formula	symmetry	system	theory	remark	IP [eV]	experiment
Zn5S4Se	Imm2	(100) surface, 5.7 Å film	DFT (LDA)	-	6.00	-
2H-Si₀.₅Ge₀.₅	-	(101̄0) facet, 16.9 Å slab, dangling bonds saturated with H	optB88-vdW	-	4.59	-
monoclinic BiSb₃Se₂Te₄	Cm, No. 8	(010) facet, thickness t = 6.3 Å	DFT-PBEsol	-	4.68	-
chalcopyrite copper gallium selenide	-	(110) facet, thickness t = 8.0 Å	HSEsol	-	5.97	-
rhombohedral BiSbSe₂Te	R3̄m, No. 166	freestanding sheet, 1 monolayer	hybrid DFT (HSE06)	doubtful	5.98	-
Ge (germanium)	-	(110) facet, 10.1 Å slab, dangling bonds saturated with H	DFT-PBEsol	-	4.34	-
β-Ge3N4	P63/m	(0001) surface, 7.8 Å film	SCAN	-	6.21	-
monoclinic ordered CdS₀.₇₅Se₀.₂₅	Cm, No. 8	(010) facet, thickness t = 4.2 Å	PBE+D3	-	6.03	-
SbAsP2	P1	sheet, 1 layer	HSEsol	doubtful	4.18	-
monoclinic AlCl₃ (aluminum trichloride)	C2/m, No. 12	freestanding sheet, N = 4 layers	DFT (LDA)	-	7.59	-
trigonal Al₃NPAs	P3m1, No. 156	(112̄0) facet, thickness t = 7.3 Å	LAK	-	5.55	-
InGaSTe	-	sheet	hybrid DFT (HSE06)	doubtful	5.68	-
rhombohedral Bi₂Te₃ (bismuth(III) telluride)	R3̄m, No. 166	freestanding sheet, N = 3 layers	PBE+D4	-	4.14	Bi2Te3 (R-3m): ionisation energy 5.3 eV (photoemission threshold)
c-boron phosphide	-	(110) facet, thickness t = 8.0 Å	DFT-PBE	-	5.69	-
InN (indium(III) nitride)	-	(112̄0) facet, thickness t = 5.4 Å	HSEsol	-	5.93	-
cubic diamond (carbon)	-	(110) facet, 16.4 Å slab, dangling bonds saturated with H	PBE0@PBE	-	3.87	-
GeSiO4	Pmn21	(100) surface, 8.4 Å film	HSE06@PBE	-	8.30	-
GaP (gallium(III) phosphide)	-	(110) facet, thickness t = 5.8 Å	DFT-PBEsol	-	5.38	ionisation energy 6.01 eV ((110) face)
rhombohedral GaAlO₃	R3̄, No. 148	(0001) facet, thickness t = 4.5 Å	DFT (LDA)	-	6.28	-
SrCaPBr	-	(110)-oriented slab, thickness: approx. 9 Å, indexing: ordered cell	DFT-PBE	-	3.29	-
hexagonal ordered In₀.₅Ga₀.₅Se	P6₃mc, No. 186	freestanding sheet, 1 monolayer	PBE+D3(BJ)	doubtful	5.84	-
monoclinic SbPO₄ (antimony(III) phosphate)	P2₁/m, No. 11	(010) facet, thickness t = 18.2 Å	DFT (r2SCAN)	-	7.01	-
SiP2	Pbam	sheet, 3 layers	rev-vdW-DF2	-	5.29	-
B1 magnesium sulphide	-	(110) facet, thickness t = 11.0 Å	PBE+D3(BJ)	-	5.31	-